{"compound": "CsAuCl2", "space_group": "R-3m", "system": "no spin", "method": "r2SCAN+rVV10", "ΔHf [eV per atom]": -1.32}
{"compound": "AgHg(SeO4)2", "space_group": "P-1, #2", "method": "r²SCAN", "volume per atom [A^3/atom]": 14.1}
{"compound": "SrLaAlO4 (strontium lanthanum aluminate)", "space_group": "Cmcm, #63", "experiment": "SrLaAlO4 (tetragonal, I4/mmm): density = 5.93 g/cm³", "method": "r²SCAN", "volumetric mass density [g cm⁻³]": 5.94, "cohesive energy [eV per atom]": 6.40}
{"compound": "Na4Al3Ti3O12Cl", "space_group": "P-43n", "method": "an optimally tuned hybrid (PBE-based)", "calculated difference between the minimum direct gap and the fundamental gap with the optimally tuned hybrid functional [eV]": 0.00, "tuned fraction of short-range exact exchange [%]": 30.4, "quadratic spread of the Wannier function used to tune the functional [Å²]": 1.03}
{"compound": "pyroxene CaNiGe2O6", "experiment": "ordered moment = 2.09 μB (for Ni, 1.4 K, neutron powder diffraction)", "method": "r2SCAN+U", "maximum on-site magnetic moment [Bohr magnetons]": 1.72, "saturation magnetic polarisation Js [T]": 0.00, "ferromagnetic stabilization energy relative to the lowest competing magnetic order [meV per magnetic atom]": -3}
{"compound": "AgCuB2S4", "space_group": "I-4, #82", "method": "r2SCANh", "magnetic moment per atom [Bohr magnetons per atom]": 0.00}
{"compound": "KHgBi", "space_group": "P-6m2", "method": "r2SCAN+rVV10", "magnetic moment per atom [Bohr magnetons per atom]": 0.00}
{"compound": "titanium copper germanide TiCuGe", "space_group": "P63/mmc, #194", "method": "r²SCAN", "volumetric mass density [g cm⁻³]": 7.15, "formation energy with respect to competing phases [meV/atom]": 69, "cohesive energy [eV per atom]": 4.57, "density of states at the Fermi level [per eV per atom]": 0.38}
{"compound": "HgTaOF4", "space_group": "P-1, #2", "method": "r2SCAN+rVV10", "volume per atom [A^3/atom]": 15.3}
{"compound": "lithium tungsten technetium oxide Li2WTcO6", "space_group": "R3, #146", "system": "transition: Néel", "method": "r2SCAN linear response", "Weiss temperature from linear-response exchange parameters [K]": -304, "magnon bandwidth from linear-response theory [meV]": 40, "magnon velocity from linear response [km/s]": 27.5}
{"compound": "Sc-Al compound ScAl", "space_group": "Cmcm, #63", "method": "r²SCAN", "volume per atom [A^3/atom]": 19.7}
{"compound": "spinel manganese ferrite", "space_group": "Fd-3m, #227", "experiment": "saturation moment per atom = 0.714 μB (extrapolated to 0 K)", "method": "GGA-PBE", "magnetic moment per atom [Bohr magnetons per atom]": 0.71}
{"compound": "MnSiN2 (manganese silicon nitride)", "space_group": "Pna21, #33", "method": "GGA-PBE", "maximum on-site magnetic moment [Bohr magnetons]": 3.61, "saturation magnetic polarisation Js [T]": 0.00, "ferromagnetic stabilization energy relative to the lowest competing magnetic order [meV per magnetic atom]": -393}
{"compound": "beryllium aluminum vanadium oxide BeAlVO4", "space_group": "Cmcm, #63", "method": "r2SCAN+U", "maximum on-site magnetic moment [Bohr magnetons]": 1.50, "saturation magnetic polarisation Js [T]": 0.00, "ferromagnetic stabilization energy relative to the lowest competing magnetic order [meV per magnetic atom]": -125}
{"compound": "potassium molybdenum fluoride KMoF4", "space_group": "P21, #4", "method": "r²SCAN", "ΔHf [eV per atom]": -2.76}
{"compound": "rubidium thallium bromide RbTlBr3", "space_group": "P-1, #2", "method": "HSE", "calculated lowest direct bandgap [eV]": 2.85}
{"compound": "Nb-Ir-Al compound NbIrAl", "space_group": "Cmcm, #63", "method": "r²SCAN", "volume per atom [A^3/atom]": 15.4}
{"compound": "V3AsTe3", "space_group": "P63/m", "method": "r²SCAN", "maximum on-site magnetic moment [Bohr magnetons]": 1.66, "saturation magnetic polarisation Js [T]": 0.00, "ferromagnetic stabilization energy relative to the lowest competing magnetic order [meV per magnetic atom]": -44}
{"compound": "Cu4WSe5", "space_group": "I-4", "method": "r2SCAN+rVV10", "volume per atom [A^3/atom]": 21.7}
{"compound": "Sc2(CN2)3 (scandium carbodiimide)", "space_group": "C2/m, #12", "method": "r2SCAN+D4", "volume per atom [A^3/atom]": 13.3}
{"compound": "manganese fluoride Mn2F5", "space_group": "C2/c, #15", "method": "r2SCAN+U", "volume per atom [A^3/atom]": 13.0}
{"compound": "cesium aluminum telluride CsAlTe2", "space_group": "C2/c, #15", "method": "r2SCAN+rVV10", "volumetric mass density [g cm⁻³]": 4.31, "formation energy with respect to competing phases [meV/atom]": -94, "cohesive energy [eV per atom]": 3.38}
{"compound": "ZrRh3B", "space_group": "Pm-3m", "method": "r²SCAN", "volume per atom [A^3/atom]": 13.9}
{"compound": "Mn2O3 (manganese(III) oxide)", "space_group": "Pbcn, #60", "experiment": "Mn2O3 (bixbyite, Ia-3): formation enthalpy = -959 kJ/mol (298 K)", "method": "r2SCAN+U+rVV10", "ΔHf [eV per atom]": -1.96}